First-principles data

Q: What does DFT-PBEsol give for cubic Be2Ni [Fd-3m]?
A: The V/N is 8.2 A^3/atom.

Task: estimate the DFT-r2SCAN result for tetragonal Al4Ga4Fe17V7 [I4/mmm].
Answer: V/N 12.1 A^3/atom

Task: estimate the DFT-r2SCAN result for tetragonal Ga2CdSiP4 [P-42m].
Answer: V/N 20.8 A^3/atom

Q: What does r2SCAN+rVV10 give for tetragonal ZnHgGeS4 [I-4]?
A: The V/N is 22.0 A^3/atom.

Task: estimate the r2SCAN+U result for rhombohedral HgNi3O8Te2 [R-3m].
Answer: V/N 13.3 A^3/atom

Task: estimate the DFT-r2SCAN result for MgAl3ON3 [Pmn21].
Answer: V/N 10.8 A^3/atom

Q: What does DFT-PBEsol give for trigonal Sn12AgPd11Mg9Li15 [P3m1]?
A: The V/N is 16.5 A^3/atom.

Task: estimate the r2SCAN+rVV10 result for trigonal Be3Ni2Co [P-3m1].
Answer: V/N 8.5 A^3/atom

Task: estimate the DFT-r2SCAN result for KBi2 [Fd-3m].
Answer: V/N 36.0 A^3/atom

Q: What does DFT-r2SCAN give for rhombohedral Nb10Ta5Ba2O32 [R3]?
A: The V/N is 12.8 A^3/atom.

Task: estimate the r2SCAN+D4 result for hexagonal GaGeSe [P63mc].
Answer: V/N 24.1 A^3/atom

Task: estimate the HSE06+D3 result for rhombohedral BiAl2In3Sb4 [R3m].
Answer: V/N 31.7 A^3/atom

Q: What does r2SCANh give for tetragonal AlGaCdSiAs4 [P-421m]?
A: The V/N is 23.2 A^3/atom.

Task: estimate the DFT-r2SCAN result for trigonal Sc3BN [P3m1].
Answer: V/N 15.6 A^3/atom

Q: What does r2SCAN+rVV10 give for cubic NdOF [F-43m]?
A: The V/N is 14.7 A^3/atom.
As measured, NdOF (R-3m) has a volume of 14.74 Å³/atom (diffraction).

Q: What does r2SCAN+rVV10 give for trigonal Mg2La4P3S2 [P-3m1]?
A: The V/N is 24.3 A^3/atom.

Task: estimate the rev-vdW-DF2 result for monoclinic NO3Br [P21/m].
Answer: V/N 18.0 A^3/atom

Q: What does DFT-r2SCAN give for cubic Al2AuLi [Fm-3m]?
A: The V/N is 14.9 A^3/atom.

Q: What does DFT-HSE06 give for zircon-type VLuO4 [I41/amd]?
A: The V/N is 12.8 A^3/atom.
Experiment gives it a volume of 12.80 Å³/atom (298 K, diffraction).

Q: What does r2SCAN+rVV10 give for tetragonal ZnB2Se4 [I-4]?
A: The V/N is 18.5 A^3/atom.

Task: estimate the DFT-r2SCAN result for Cs9Pt3In5 [P-6m2].
Answer: V/N 72.8 A^3/atom

Task: estimate the r2SCAN+rVV10 result for Hg2GeTe4 [Pmn21].
Answer: V/N 33.3 A^3/atom

Task: estimate the r2SCAN+rVV10 result for cubic FeMoSi [F-43m].
Answer: V/N 13.8 A^3/atom

Q: What does DFT-r2SCAN give for hexagonal U3O8 [P-62m]?
A: The V/N is 15.1 A^3/atom.
Experimentally, U3O8 (C222) has a volume of 15.08 Å³/atom (diffraction).

Task: estimate the r2SCAN+D4 result for hexagonal GeI2 [P63/mmc].
Answer: V/N 36.2 A^3/atom
Measurements on GeI2 (P-6m2) find a volume of 32.94 Å³/atom (diffraction).

Task: estimate the DFT-r2SCAN result for BaCa2SbN [P63/mmc].
Answer: V/N 26.0 A^3/atom

Q: What does DFT-r2SCAN give for cubic Ir7Y4Ge6 [Im-3m]?
A: The V/N is 17.2 A^3/atom.

Q: What does r2SCAN+U give for SrCoTi2O6 [Pmn21]?
A: The V/N is 11.0 A^3/atom.

Task: estimate the r2SCAN+rVV10 result for hexagonal Al5Zr6C9 [P63/mmc].
Answer: V/N 12.2 A^3/atom

Q: What does DFT-HSE06 give for Be2AlPN4 [Pmn21]?
A: The V/N is 8.3 A^3/atom.

Task: estimate the DFT-r2SCAN result for tetragonal Pb3O4.
Answer: V/N 18.8 A^3/atom
Experimentally, Pb3O4 (P42/mbc) has a volume of 18.20 Å³/atom (293 K, diffraction).

Task: estimate the DFT-r2SCAN result for Rb2Se2O7 [C2/c].
Answer: V/N 18.2 A^3/atom